Simulation summary

Q: What does r²SCAN give for Ba2Pd6InGa [R-3]?
A: The shear modulus is 18.1 GPa, the Young's modulus is 50.1 GPa, the Poisson ratio is 0.39, the density is 8.14 g/cm³, the hydrostatic bulk modulus is 73.2 GPa and the universal anisotropy index is 2.7.

Task: estimate the r²SCAN result for Y3Cu2Al7 [R-3m].
Answer: shear modulus 72.0 GPa, Young's modulus 172 GPa, Poisson ratio 0.20, density 4.41 g/cm³, hydrostatic bulk modulus 94.8 GPa and universal anisotropy index 0.05

Task: estimate the r²SCAN result for Hf2ZrIr2CuAl3 [#38].
Answer: shear modulus 77.4 GPa, Young's modulus 201 GPa, Poisson ratio 0.30, density 10.7 g/cm³, hydrostatic bulk modulus 167 GPa and universal anisotropy index 1.2

Task: estimate the r²SCAN result for CoNi6Ga [#123].
Answer: shear modulus 99.9 GPa, Young's modulus 258 GPa, Poisson ratio 0.29, density 9.19 g/cm³, hydrostatic bulk modulus 209 GPa and universal anisotropy index 0.89

Task: estimate the r²SCAN result for Au8Al [I4/mmm].
Answer: shear modulus 15.9 GPa, Young's modulus 46.2 GPa, Poisson ratio 0.45, density 17.2 g/cm³, hydrostatic bulk modulus 153 GPa and universal anisotropy index 1.4

Task: estimate the r²SCAN result for La2CrNi3As4 [#115].
Answer: shear modulus 52.7 GPa, Young's modulus 136 GPa, Poisson ratio 0.29, density 7.54 g/cm³, hydrostatic bulk modulus 110 GPa and universal anisotropy index 0.23

Task: estimate the r²SCAN result for Ag2NiCr2Se6 [#12].
Answer: shear modulus 16.7 GPa, Young's modulus 45.9 GPa, Poisson ratio 0.37, density 6.27 g/cm³, hydrostatic bulk modulus 53.1 GPa and universal anisotropy index 4.3

Q: What does r²SCAN give for ZrTiSi2Se2 [#99]?
A: The shear modulus is 44.8 GPa, the Young's modulus is 106 GPa, the Poisson ratio is 0.18, the density is 5.40 g/cm³, the hydrostatic bulk modulus is 17.9 GPa and the universal anisotropy index is 16.

Task: estimate the r²SCAN result for Ag9Zn2Al [P4/mmm].
Answer: shear modulus 29.8 GPa, Young's modulus 81.9 GPa, Poisson ratio 0.37, density 9.44 g/cm³, hydrostatic bulk modulus 107 GPa and universal anisotropy index 2.5

Task: estimate the r²SCAN result for YZn3N3 [#194].
Answer: shear modulus 89.0 GPa, Young's modulus 224 GPa, Poisson ratio 0.26, density 6.30 g/cm³, hydrostatic bulk modulus 156 GPa and universal anisotropy index 0.12

Task: estimate the r²SCAN result for FePd2Pt9 [#123].
Answer: shear modulus 77.8 GPa, Young's modulus 211 GPa, Poisson ratio 0.36, density 18.7 g/cm³, hydrostatic bulk modulus 248 GPa and universal anisotropy index 0.45

Task: estimate the r²SCAN result for NaAlH3BP2O10 [#15].
Answer: shear modulus 55.1 GPa, Young's modulus 133 GPa, Poisson ratio 0.20, density 2.85 g/cm³, hydrostatic bulk modulus 71.5 GPa and universal anisotropy index 0.73

Q: What does r²SCAN give for BaPdAg2In4 [#166]?
A: The shear modulus is 20.7 GPa, the Young's modulus is 55.3 GPa, the Poisson ratio is 0.33, the density is 7.73 g/cm³, the hydrostatic bulk modulus is 53.4 GPa and the universal anisotropy index is 2.7.

Task: estimate the r²SCAN result for V3WMo [#12].
Answer: shear modulus 45.8 GPa, Young's modulus 129 GPa, Poisson ratio 0.41, density 10.1 g/cm³, hydrostatic bulk modulus 231 GPa and universal anisotropy index 2.4

Q: What does r²SCAN give for Y5SeS5 [#12]?
A: The shear modulus is 46.5 GPa, the Young's modulus is 116 GPa, the Poisson ratio is 0.25, the density is 4.40 g/cm³, the hydrostatic bulk modulus is 77.8 GPa and the universal anisotropy index is 1.2.

Q: What does r²SCAN give for NiPtCuZn [#216]?
A: The shear modulus is 52.8 GPa, the Young's modulus is 145 GPa, the Poisson ratio is 0.38, the density is 12.6 g/cm³, the hydrostatic bulk modulus is 194 GPa and the universal anisotropy index is 4.9.

Q: What does r²SCAN give for Dy5Co2B6 [#166]?
A: The shear modulus is 77.4 GPa, the Young's modulus is 187 GPa, the Poisson ratio is 0.21, the density is 8.54 g/cm³, the hydrostatic bulk modulus is 103 GPa and the universal anisotropy index is 0.63.

Q: What does r²SCAN give for LaCuZn2 [Cmcm]?
A: The shear modulus is 26.7 GPa, the Young's modulus is 71.4 GPa, the Poisson ratio is 0.34, the density is 7.29 g/cm³, the hydrostatic bulk modulus is 72.6 GPa and the universal anisotropy index is 0.80.

Q: What does r²SCAN give for Nb6FeCo [#200]?
A: The shear modulus is 77.7 GPa, the Young's modulus is 204 GPa, the Poisson ratio is 0.31, the density is 8.48 g/cm³, the hydrostatic bulk modulus is 180 GPa and the universal anisotropy index is 0.76.

Task: estimate the r²SCAN result for ScHfInAl [#99].
Answer: shear modulus 51.2 GPa, Young's modulus 130 GPa, Poisson ratio 0.26, density 7.46 g/cm³, hydrostatic bulk modulus 91.9 GPa and universal anisotropy index 0.57

Task: estimate the r²SCAN+rVV10 result for TlGdTe2 [#166].
Answer: shear modulus 21.1 GPa, Young's modulus 52.9 GPa, Poisson ratio 0.25, density 7.40 g/cm³, hydrostatic bulk modulus 35.3 GPa and universal anisotropy index 1.5
When it is measured, the density is 7.26 g/cm³ (α-NaFeO2 type, X-ray density).

Task: estimate the r²SCAN result for Sc3Ru3Ge2P [#189].
Answer: shear modulus 101 GPa, Young's modulus 251 GPa, Poisson ratio 0.25, density 7.23 g/cm³, hydrostatic bulk modulus 164 GPa and universal anisotropy index 0.11

Q: What does r²SCAN+rVV10 give for C12H14CoN4O5Se2 [P-1]?
A: The shear modulus is 6.5 GPa, the Young's modulus is 17.6 GPa, the Poisson ratio is 0.35, the density is 2.10 g/cm³, the hydrostatic bulk modulus is 15.4 GPa and the universal anisotropy index is 5.8.

Task: estimate the r²SCAN+rVV10 result for portlandite (hydrated lime).
Answer: shear modulus 25.2 GPa, Young's modulus 63.3 GPa, Poisson ratio 0.26, density 2.34 g/cm³, hydrostatic bulk modulus 39.7 GPa and universal anisotropy index 1.3
When it is measured, the shear modulus is 20.9 GPa (single crystal, Brillouin scattering), the Young's modulus is 51.4 GPa (single crystal, Brillouin scattering), the Poisson's ratio is 0.23 (single crystal, Brillouin scattering), the density is 2.2415 g/cm³ (portlandite, 299 K, X-ray density) and the bulk modulus is 39.6 GPa (trigonal portlandite (brucite group), single crystal, Brillouin spectroscopy).

Q: What does r²SCAN+rVV10 give for GaTeSe2 [P1]?
A: The shear modulus is 13.6 GPa, the Young's modulus is 33.8 GPa, the Poisson ratio is 0.25, the density is 4.96 g/cm³, the hydrostatic bulk modulus is 20.2 GPa and the universal anisotropy index is 2.1.

Q: What does r²SCAN+rVV10 give for SrCaSn2S4 [#10]?
A: The shear modulus is 33.4 GPa, the Young's modulus is 84.4 GPa, the Poisson ratio is 0.26, the density is 4.09 g/cm³, the hydrostatic bulk modulus is 59.5 GPa and the universal anisotropy index is 1.3.

Q: What does r²SCAN give for Mn2Pd6Au [Fmmm]?
A: The shear modulus is 51.4 GPa, the Young's modulus is 139 GPa, the Poisson ratio is 0.35, the density is 11.5 g/cm³, the hydrostatic bulk modulus is 159 GPa and the universal anisotropy index is 2.0.

Q: What does r²SCAN+U+rVV10 give for FeTeCl7 [#1]?
A: The shear modulus is 6.3 GPa, the Young's modulus is 16.0 GPa, the Poisson ratio is 0.27, the density is 2.83 g/cm³, the hydrostatic bulk modulus is 11.7 GPa and the universal anisotropy index is 0.07.

Q: What does r²SCAN+rVV10 give for CuPdCl4 [#2]?
A: The shear modulus is 9.2 GPa, the Young's modulus is 23.9 GPa, the Poisson ratio is 0.30, the density is 3.91 g/cm³, the hydrostatic bulk modulus is 16.6 GPa and the universal anisotropy index is 4.1.

Q: What does r²SCAN give for TiPd5Al4 [#123]?
A: The shear modulus is 57.9 GPa, the Young's modulus is 156 GPa, the Poisson ratio is 0.35, the density is 7.88 g/cm³, the hydrostatic bulk modulus is 169 GPa and the universal anisotropy index is 1.4.

Task: estimate the r²SCAN+rVV10 result for BiInS2 [#11].
Answer: shear modulus 15.8 GPa, Young's modulus 42.7 GPa, Poisson ratio 0.35, density 6.10 g/cm³, hydrostatic bulk modulus 43.8 GPa and universal anisotropy index 9.0

Task: estimate the r²SCAN result for Hf3CoNi2Al3 [P-62m].
Answer: shear modulus 68.1 GPa, Young's modulus 179 GPa, Poisson ratio 0.31, density 9.52 g/cm³, hydrostatic bulk modulus 159 GPa and universal anisotropy index 2.3